First-principles data

Calculations on LiS [P-62m] with DFT-PBEsol yield an enthalpy of formation of -0.9 eV atom⁻¹.

Calculations on AgAu4CuSn6 [R3, No. 146] with DFT-PBEsol yield an enthalpy of formation of -0.1 eV atom⁻¹.

With SevenNet-l3i5 (machine-learned potential), we obtain for La2ScAlO6 [Cm] an enthalpy of formation of -3.3 eV atom⁻¹.

With DFT-r2SCAN, we obtain for ZnCdTi3O8 [R3m, No. 160] an enthalpy of formation of -2.7 eV atom⁻¹.

With PET-OMat-S (machine-learned potential), we obtain for CoPt2Ni [Cmmm] an enthalpy of formation of -0.1 eV atom⁻¹.

With MACE-MPA-0 (machine-learned potential), we obtain for ZnCdSnO4 [Pmc21] an enthalpy of formation of -1.5 eV atom⁻¹.

Calculations on HgS [P63mc, No. 186] with PET-OMAD-S (machine-learned potential) yield an enthalpy of formation of -0.2 eV atom⁻¹. As measured, HgS (α (cinnabar), P3121) has a formation enthalpy of -58.2 kJ/mol (298 K).

With DFT-PBEsol, we obtain for Si4GeC [Pm, No. 6] an enthalpy of formation of 0.4 eV atom⁻¹.

With DFT-PBEsol, we obtain for NaLiTaNbO6 [R3, No. 146] an enthalpy of formation of -2.7 eV atom⁻¹.

With PET-OMAD-S+D3(BJ) (machine-learned potential), we obtain for beta-Si3N4 an enthalpy of formation of -1.3 eV atom⁻¹. In the lab, it shows a formation enthalpy of -828 kJ/mol (powder, 298.15 K, fluorine combustion calorimetry).

Calculations on Sn3SeTe2 [C2/m] with DFT-r2SCAN yield an enthalpy of formation of -0.3 eV atom⁻¹.

Calculations on a sheet of Bi3SbTe3Se3 with DFT (LDA) yield an enthalpy of formation of -0.2 eV atom⁻¹.

Calculations on Sn2GeSe6 [C2/m, No. 12] with r²SCAN+D3(BJ) yield an enthalpy of formation of -0.3 eV atom⁻¹.

Calculations on HfNiGeSi [P21/m] with DFT (LDA) (remark: doubtful: it includes the strain energy of another functional's geometry) yield an enthalpy of formation of -0.4 eV atom⁻¹.

With PET-OMat-S (machine-learned potential), we obtain for Ni2GeSi [Pmm2] an enthalpy of formation of -0.3 eV atom⁻¹.

Calculations on a 2D form of PbSnI4 [P2/m, No. 10] (layer count 1) with PET-OMat-S+D3(BJ) (machine-learned potential) yield an enthalpy of formation of -0.8 eV atom⁻¹.